{"formula": "In4AlBN6", "sg": "P3m1, #156", "case": "P = 4 GPa", "xc": "CHGNet 0.3.0 (machine-learned potential)", "volume [Å³/atom]": 13.1}
{"formula": "YPt2InP", "sg": "P4/nmm", "xc": "PET-MAD-S 1.6 (machine-learned potential)", "volume [Å³/atom]": 19.5}
{"formula": "YSc2InN4", "sg": "P4mm, #99", "case": "ε_biax = -2.25% in the (001) plane", "xc": "GGA-PBE", "volume [Å³/atom]": 12.6}
{"formula": "Ti2RuCu", "sg": "P4mm, #99", "xc": "GGA-PBEsol", "volume [Å³/atom]": 14.1}
{"formula": "ZrTaGe2", "sg": "Immm, #71", "xc": "GGA-PBE", "volume [Å³/atom]": 18.1}
{"formula": "EuPtAlZn2", "sg": "Imm2, #44", "xc": "MACE-MPA-0 (machine-learned potential)", "volume [Å³/atom]": 19.7}
{"formula": "rock salt AlAs", "case": "ε_biax = -1.5% in the (001) plane", "xc": "GFN1-xTB (tight binding)", "volume [Å³/atom]": 16.1, "experiment": "unstrained AlAs (F-43m): volume 22.67 Å³/atom (diffraction)"}
{"formula": "CaPbZr2O6", "sg": "Amm2", "case": "at 8 GPa", "xc": "MACE-MPA-0 (machine-learned potential)", "volume [Å³/atom]": 13.6}
{"formula": "Pt3PdGeSi3", "sg": "Pm, #6", "case": "P = 16 GPa", "xc": "GGA-PBEsol", "volume [Å³/atom]": 14.1}
{"formula": "CuVO2S", "sg": "P4/mmm, #123", "xc": "MACE-MPA-0 (machine-learned potential)", "volume [Å³/atom]": 14.0}
{"formula": "GaBAs2", "sg": "P-6m2, #187", "xc": "rev-vdW-DF2", "volume [Å³/atom]": 23.4}
{"formula": "Li2TaNbO6", "sg": "R3", "case": "+1.5% biaxial strain in the (11-20) plane", "xc": "GGA-PBEsol", "volume [Å³/atom]": 10.7}
{"formula": "Fe3CoPdNi7", "sg": "Pmm2", "case": "+1.5% biaxial strain in the (001) plane", "xc": "EAM (force field)", "volume [Å³/atom]": 11.6}
{"formula": "Mg2TiMnO6", "sg": "P4/mmm, #123", "xc": "SevenNet-l3i5 (machine-learned potential)", "remark": "not the ground state", "volume [Å³/atom]": 10.9}
{"formula": "Y2Al5BN8", "sg": "P3m1, #156", "case": "P = 6 GPa", "xc": "GGA-PBE", "volume [Å³/atom]": 11.4}
{"formula": "luzonite-type In0.25Ga0.75As", "case": "ε_biax = +1.2% in the (001) plane", "xc": "PET-OMAD-S+D3(BJ) (machine-learned potential)", "volume [Å³/atom]": 23.5}
{"formula": "Ga2B2N3As", "sg": "Pmm2, #25", "xc": "GGA-PBE", "volume [Å³/atom]": 12.5}
{"formula": "NaV2O5", "sg": "Pmmn, #59", "case": "input structure: Pmmn, No. 59", "xc": "MACE-MPA-0 (machine-learned potential)", "volume [Å³/atom]": 13.5, "experiment": "volume 12.25 Å³/atom (295 K, diffraction)"}
{"formula": "Mo2Se3Te", "sg": "P3m1", "xc": "PET-OMAD-S+D3(BJ) (machine-learned potential)", "volume [Å³/atom]": 19.6}
{"formula": "FeCu3Co4Mn4Ni4", "sg": "I4mm, #107", "xc": "GGA-PBE", "volume [Å³/atom]": 11.6}
{"formula": "TiWAs2", "sg": "Imm2, #44", "xc": "GGA-PBEsol", "volume [Å³/atom]": 16.1}
{"formula": "Al3PAs2", "sg": "P3m1, #156", "xc": "GFN1-xTB (tight binding)", "volume [Å³/atom]": 21.5}
{"formula": "In4As3P", "sg": "P-43m", "case": "+2.4% biaxial strain in the (001) plane", "xc": "PET-OMat-S (machine-learned potential)", "volume [Å³/atom]": 29.5}
{"formula": "zinc blende InP", "sg": "F-43m, #216", "xc": "GFN1-xTB (tight binding)", "volume [Å³/atom]": 26.7, "experiment": "volume 25.03 Å³/atom (diffraction)"}
{"formula": "ordered Hf0.2Zr0.4Ti0.4N", "sg": "R3m, #160", "case": "ε_biax = -1.5% in the (0001) plane", "xc": "GGA-PBEsol", "volume [Å³/atom]": 10.5}
{"formula": "ordered In0.75Ga0.25Se0.625S0.375", "sg": "Pm, #6", "xc": "PET-OMat-S+D3(BJ) (machine-learned potential)", "volume [Å³/atom]": 27.1}
{"formula": "Sb2TiAlO6", "sg": "Pmm2, #25", "case": "P = 2.5 GPa", "xc": "GGA-PBE", "volume [Å³/atom]": 12.3}
{"formula": "PbSi3C2Ge2", "sg": "P3m1", "case": "at 15 GPa", "xc": "GFN1-xTB (tight binding)", "volume [Å³/atom]": 15.2}
{"formula": "BiFeO3", "sg": "R3m", "case": "at 4 GPa", "xc": "GGA-PBEsol", "volume [Å³/atom]": 11.2, "experiment": "BiFeO3 (R3c) at ambient pressure: volume 12.36 Å³/atom (296 K, diffraction)"}
{"formula": "rock-salt NaBr", "sg": "Fm-3m", "xc": "CHGNet 0.3.0 (machine-learned potential)", "volume [Å³/atom]": 27.7, "experiment": "volume 26.65 Å³/atom (305 K, diffraction)"}
{"formula": "LiBiHf2O6", "sg": "R3, #146", "xc": "SevenNet-0 (machine-learned potential)", "volume [Å³/atom]": 13.2}
{"formula": "TiW", "sg": "P21/m, #11", "case": "ε_biax = +0.5% in the (001) plane", "xc": "r²SCAN", "volume [Å³/atom]": 16.2}